Simulation summary

Calculations on fluorite-type CoSi2 in Fm-3m with DFT (r2SCAN) (remark: not checked against measurements) yield an e-ph coupling constant of 0.388, a λ_tr of 0.373 and a logarithmically averaged phonon energy ħω_log of 27.4 meV.
Calculations on WRh3 in P63/mmc with DFT (r2SCAN) (remark: not checked against measurements) yield an e-ph coupling constant of 0.414, a transport e-ph coupling strength in the a direction, λ_tr,a of 0.399, a λ_tr along the c axis of 0.416 and a logarithmically averaged phonon energy ħω_log of 20.7 meV.
With DFT (r2SCAN), we obtain for NiCuSb2 in P-3m1 (remark: not checked against measurements) an e-ph coupling constant of 0.311, a transport e-ph coupling strength in the a direction, λ_tr,a of 0.320, a λ_tr along the c axis of 0.329 and a logarithmically averaged phonon energy ħω_log of 12.6 meV.
With DFT (r2SCAN), we obtain for NiAs-type RhTe (remark: not checked against measurements) an e-ph coupling constant of 0.658, a transport e-ph coupling strength in the a direction, λ_tr,a of 0.656, a λ_tr along the c axis of 0.875 and a logarithmically averaged phonon energy ħω_log of 11.5 meV.
With DFT (PBEsol), we obtain for AuIn2 in Fm-3m (remark: not checked against measurements) an e-ph coupling constant of 0.391, a λ_tr of 0.356 and a logarithmically averaged phonon energy ħω_log of 7.97 meV.
With DFT (r2SCAN), we obtain for CrB-type CaSi in Cmcm (remark: not checked against measurements) an e-ph coupling constant of 0.242, a transport e-ph coupling strength in the a direction, λ_tr,a of 0.281, a transport electron-phonon coupling constant λ_tr along b of 0.230, a λ_tr along the c axis of 0.253 and a logarithmically averaged phonon energy ħω_log of 23.7 meV.
With DFT (PBEsol), we obtain for Pt2Si in I4/mmm (remark: not checked against measurements) an e-ph coupling constant of 0.264, a transport e-ph coupling strength in the a direction, λ_tr,a of 0.162, a λ_tr along the c axis of 0.361 and a logarithmically averaged phonon energy ħω_log of 11.5 meV.
When Au2ScAl (Fm-3m) is measured, the electron–phonon coupling constant is 0.77 (by McMillan's formula, inverted McMillan formula from Tc and the Debye temperature). With RPBE, we obtain for Au2ScAl in Fm-3m (remark: not checked against measurements; the phonons aren't converged; the lattice has imaginary phonons at 295 K in one or more functionals) an e-ph coupling constant of 1.05, a λ_tr of 1.08 and a logarithmically averaged phonon energy ħω_log of 5.13 meV.
Calculations on MoPt2 in Immm with DFT (PBEsol) (remark: not checked against measurements; the lattice has imaginary phonons at 295 K in one or more functionals) yield an e-ph coupling constant of 0.457, a transport e-ph coupling strength in the a direction, λ_tr,a of 0.705, a transport electron-phonon coupling constant λ_tr along b of 0.432, a λ_tr along the c axis of 0.450 and a logarithmically averaged phonon energy ħω_log of 16.6 meV.
Experiment gives Ag (Fm-3m) an electron–phonon coupling constant of 0.13 (recommended thermodynamic lambda). With r2SCAN+SOC, we obtain for 4H-Ag in P6_3/mmc (remark: not checked against measurements) an e-ph coupling constant of 0.150, a transport e-ph coupling strength in the a direction, λ_tr,a of 0.142, a λ_tr along the c axis of 0.138 and a logarithmically averaged phonon energy ħω_log of 11.8 meV.
Calculations on Li2PdIn in F-43m with DFT (PBEsol) (remark: not checked against measurements) yield an e-ph coupling constant of 0.371, a λ_tr of 0.379 and a logarithmically averaged phonon energy ħω_log of 11.6 meV.
Calculations on Nb3Be2 in P4/mbm with r2SCAN+SOC (remark: not checked against measurements) yield an e-ph coupling constant of 0.734, a transport e-ph coupling strength in the a direction, λ_tr,a of 0.734, a λ_tr along the c axis of 0.758 and a logarithmically averaged phonon energy ħω_log of 19.2 meV.